Simulation summary

K5H4F [R-3m] was studied in r2SCAN+D3(BJ), where its lowest zone-centre optic mode frequency (negative when imaginary) equals 53.50 cm⁻¹, its mean clamped-ion dielectric constant equals 2.457, its mean long-wavelength refractive index equals 1.568 and its double refraction (n_e − n_o) equals -0.009.

Within r2SCAN+SOC, LiBa₂RuO₆ [Fm3̄m, No. 225] is found to have a calculated bandgap of 0.0 eV.

LaRhP [P6̄m2, No. 187] was studied in RPA@r2SCAN, where its E_f equals -1.2 eV per atom.

Within DD-r2SCANH, bromellite (BeO) (+1% uniaxial deformation along [112̄0]) is found to have a calculated direct band gap of 11.42 eV. As measured, unstrained BeO (wurtzite, P63mc) has a band gap of 10.6 eV.

N₂S₃O₂ [C2/c, No. 15] was studied in r2SCAN+D3(BJ), where its unit cell dimension a equals 16.38 Å, its b-axis lattice constant equals 4.523 Å, its cell length c equals 6.433 Å, its crystal density equals 2.193 g/cm^3, its average nearest-neighbor distance equals 1.514 Å and its lattice angle β of the conventional cell equals 97.13 °. Measurements on N2S3O2 (C2/c) find a = 16.329, b = 4.518 Å (X-ray structure determination, on the paper's own axes).

Within MN12-SX, SrMgO₂ [P4/mmm, No. 123] is found to have a calculated bandgap of 4.0 eV.

cubic BP (uniaxially strained by -3.6% along [001], zero transverse strain) was studied in WC, where its calculated bandgap equals 0.6 eV. Measurements on unstrained BP (F-43m) find a band gap of 2.1 eV.

ScRuZn₂ [I4/mmm, No. 139] (fixed YRuZn₂ cell) was studied in HSE06, where its mean density of states in a window of roughly ±0.2 eV centred on E_F equals 0.344 states/eV per atom and its average Fermi velocity equals 6.919 10⁵ m/s.

ScYAuAg [F4̄3m, No. 216] was studied in HSE06, where its calculated bandgap equals 0.0 eV.

Within RS-DDH, KIO₃ [R3c, No. 161] is found to have a calculated bandgap of 5.1 eV. In the lab, KIO3 (P1) shows an optical gap of 4.02 eV (single crystal, 298 K, optical absorption edge).

H [Pa3̄, No. 205] (at 4 GPa) was studied in PBEsol+D3 (remark: doubtful: the pseudopotential, basis or grid may have caused an error), where its cell volume per atom equals 6 Å^3/atom.

Within PBEsol, Zr₃TiO₈ [P4̄3m, No. 215] is found to have a lowest zone-centre optic mode frequency (negative when imaginary) of 141.6 cm⁻¹, a mean clamped-ion dielectric constant of 5.851, a mean long-wavelength refractive index of 2.419 and a double refraction (n_e − n_o) of 0.000.